Simulation summary

| compound | space group | case | functional | remark | result | experiment |
|---|---|---|---|---|---|---|
| In2AlP2As | Cm, no. 8 | uniaxially strained by -1% along [010] | PBEsol | - | cell volume per atom 24.3 A^3/atom | - |
| chalcopyrite CuInSe2 | I-42d, no. 122 | +2% (001) biaxial strain | PET-OMat-S (machine-learned potential) | - | strain energy 3.267 meV atom⁻¹; mean in-plane stress σ∥ (positive = tensile) 1.024 GPa | - |
| Ag2AlGaS4 | I-4, no. 82 | - | PBEsol+D3(BJ) | - | C13 70.51 GPa; C33 90.34 GPa; C44 19.75 GPa | - |
| Ti4Si3Ge | P2/m, no. 10 | - | PBEsol | - | formation enthalpy -0.59 eV per atom | - |
| fergusonite YNbO4 | C2/c, no. 15 | uniaxially strained by +0.75% along [001] | HSE06@PBE | - | calculated lowest direct bandgap 5.776 eV | unstrained YNbO4 (C2/c): band gap 4.4 eV (transmittance) |
| NiSn8Sb | C222, no. 21 | - | PBE | doubtful | near-Fermi-level density of states (DOS, window half-width ≈ 0.2 eV) 0.547 states/eV per atom | - |
| Ba3HfTi2O9 | Amm2, no. 38 | uniaxially strained by +2.4% along [001] | PBEsol | - | calculated lowest direct bandgap 2.932 eV | - |
| ZrPtSi2 | Pmn21, no. 31 | - | PET-OMAD-S (machine-learned potential) | - | lowest zone-center optical phonon frequency (negative if imaginary) 101.6 cm^-1 | - |
| CsTiICl2 | P4/mmm, no. 123 | uniaxially strained by -0.75% along [100] | revPBE | - | cell volume per atom 33.5 A^3/atom | - |
| rhombohedral Sb2Se3 | - | - | PET-MAD-S 1.6+D3(BJ) (machine-learned potential) | without LO-TO splitting | highest Γ-point phonon frequency 211 cm^-1 | Sb2Se3 (Pnma): highest zone-centre phonon 213 cm⁻¹ (at 300 K, by Raman spectroscopy, on a single crystal) |
| Au4CuAgSn6 | P3m1, no. 156 | uniaxially strained by +0.5% along [0001] | PBEsol | doubtful | strain energy 0.255 meV atom⁻¹ | - |
| TaNb2WRu2 | P4mm, no. 99 | - | r²SCAN | - | formation enthalpy -0.25 eV per atom | - |
| GeSi7 | P-43m, no. 215 | - | Tersoff (force field) | - | cell volume per atom 20.3 A^3/atom | - |
| AlBN2 | R3m, no. 160 | +1% (0001) biaxial strain | r²SCAN | - | εzz (z normal to the (0001) plane) -0.279 % | - |
| TiNb2MoCo8 | P-4m2, no. 115 | -2% (100) biaxial strain | r²SCAN | doubtful | near-Fermi-level density of states (DOS, window half-width ≈ 0.4 eV) 1.080 states/eV per atom; spin polarisation near the Fermi level -19.35 %; largest atomic spin magnetic moment 1.747 μ_B | - |
| wurtzite InN | - | +1.5% (0001) biaxial strain | PBE | - | strain energy 4.839 meV atom⁻¹; mean in-plane stress σ∥ (positive = tensile) 3.430 GPa | - |
| Ga4SbAs3 | P-43m, no. 215 | - | HSE06 | - | calculated lowest direct bandgap 0.684 eV | GaAs0.75Sb0.25 (alloy, F-43m): band gap 1.08 eV (film, 300 K, photoemission) |
| ZnIn5 | R32, no. 155 | +1% (0001) biaxial strain | LDA | - | near-Fermi-level density of states (DOS, window half-width ≈ 0.2 eV) 0.462 states/eV per atom | - |
| TiW2NbO8 | P2/m, no. 10 | +3% (010) biaxial strain | PBEsol | - | largest Ti–ligand distance in the first coordination shell 2.078 Å; εzz (z normal to the (010) plane) -2.188 % | - |
| Ti2CS2 | I4/mmm, no. 139 | +0.5% (001) biaxial strain | PBE+D3(BJ) | doubtful | unit-cell edge length c 10.06 Å | - |
| LaO | Fm-3m, no. 225 | - | PBEsol | - | C44 50.87 GPa | - |
| FeZnPBr | Pm | - | PBEsol | - | net magnetization 0.00 μB per atom | - |
| Cd3SSe2 | R3, no. 146 | +1% (0001) biaxial strain | PBEsol | - | cell volume per atom 27.3 A^3/atom | - |
| rock-salt ScP | - | - | PBE | - | near-Fermi-level density of states (DOS, window half-width ≈ 0.2 eV) 0.128 states/eV per atom; modulus of rigidity (Hill average) 63.78 GPa; polycrystalline Young's modulus (Hill) 157.1 GPa; C11 219.5 GPa; C12 36.76 GPa; C44 49.96 GPa | - |